Computed values

Task: estimate the r2SCAN result for TiMnCoGa (space group F-43m, No. 216) (biaxial ε∥ = -1.6%, (001) plane) (remark: doubtful).
Answer: atomic volume 13.5 Å^3/atom

Task: estimate the Stillinger-Weber (force field) result for ordered Cd0.5Zn0.5Se (space group P3m1, No. 156) (biaxial ε∥ = -3.6%, (0001) plane).
Answer: atomic volume 23.9 Å^3/atom

Task: estimate the MACE-MPA-0 (machine-learned potential) result for Pb2CdSnTe4 (space group R3m, No. 160) (under 1 GPa pressure).
Answer: atomic volume 32.2 Å^3/atom

Experimentally, LaAgTiO4 (P4/nmm) at ambient pressure has a volume of 13.31 Å³/atom (diffraction).
Q: What does r2SCAN give for LaAgTiO4 (space group P4/nmm, No. 129) (under 3 GPa pressure)?
A: The atomic volume is 13.1 Å^3/atom.

When ScPt2Sn (Fm-3m) is measured, the volume is 17.28 Å³/atom (diffraction).
Q: What does HSE03 give for ScPt2Sn (space group Cmcm, No. 63)?
A: The atomic volume is 18.5 Å^3/atom.

Q: What does r2SCAN give for Pd7Pb (space group Fm-3m, No. 225)?
A: The atomic volume is 15.9 Å^3/atom.

Task: estimate the r2SCAN result for LaFeIrSi2 (space group C2, No. 5).
Answer: atomic volume 17.0 Å^3/atom

Task: estimate the PET-MAD-S 1.6 (machine-learned potential) result for Hf2Ti2NbN5 (space group R-3m, No. 166).
Answer: atomic volume 10.7 Å^3/atom

Task: estimate the HSE06 result for Hf6Bi2As (space group P-62m, No. 189).
Answer: atomic volume 21.7 Å^3/atom

Task: estimate the Stillinger-Weber (force field) result for ordered Hg0.75Zn0.25S0.5Te0.5 (space group P3m1, No. 156) (biaxial ε∥ = +2.4%, (0001) plane).
Answer: atomic volume 28.5 Å^3/atom

Task: estimate the SCAN+rVV10 result for GeC (space group P-4m2).
Answer: atomic volume 12.4 Å^3/atom

Task: estimate the PBEsol result for La2YO2 (space group I4/mmm, No. 139).
Answer: atomic volume 27.9 Å^3/atom

Experimentally, unstrained Mo3Te4 (R-3) has a volume of 24.94 Å³/atom (293 K, diffraction).
Task: estimate the PET-MAD-S 1.6 (machine-learned potential) result for Chevrel-phase Mo3Te4 (biaxial ε∥ = +1.6%, (11-20) plane).
Answer: atomic volume 26.8 Å^3/atom

Q: What does r2SCAN give for La3Ni2S6 (space group I4/mmm, No. 139)?
A: The atomic volume is 22.0 Å^3/atom.

Q: What does PET-OMat-S (machine-learned potential) give for RuCoPbO6 (space group P312, No. 149) (-2.25% [0001] uniaxial strain)?
A: The atomic volume is 12.3 Å^3/atom.

Task: estimate the SevenNet-0 (machine-learned potential) result for Ba3Nb2ZrO9 (space group P-3m1, No. 164).
Answer: atomic volume 14.7 Å^3/atom

Q: What does PBEsol give for KNa2YCl6 (space group R3, No. 146) (biaxial ε∥ = -1.5%, (0001) plane)?
A: The atomic volume is 27.2 Å^3/atom.

Q: What does HSE06 give for Pt2NiAl3 (space group R3m, No. 160)?
A: The atomic volume is 16.4 Å^3/atom.

Task: estimate the PET-OMat-S (machine-learned potential) result for ScAuSe2 (space group R-3m, No. 166).
Answer: atomic volume 22.2 Å^3/atom

Task: estimate the MACE-MPA-0 (machine-learned potential) result for chalcopyrite MgGeAs2 (under 2 GPa pressure).
Answer: atomic volume 24.8 Å^3/atom

Q: What does PET-OMat-S (machine-learned potential) give for NpAlGa (space group P6/mmm, No. 191)?
A: The atomic volume is 19.0 Å^3/atom.

Q: What does PET-OMat-S (machine-learned potential) give for Nb2RuTi3 (space group P63/mmc)?
A: The atomic volume is 16.8 Å^3/atom.

Task: estimate the rev-vdW-DF2 result for In2Ga4Te5Se (space group Cm) (-1.5% biaxial strain in the (010) plane).
Answer: atomic volume 30.6 Å^3/atom

Q: What does MACE-MPA-0 (machine-learned potential) give for TaNi2Al5 (space group I4/mmm)?
A: The atomic volume is 14.0 Å^3/atom.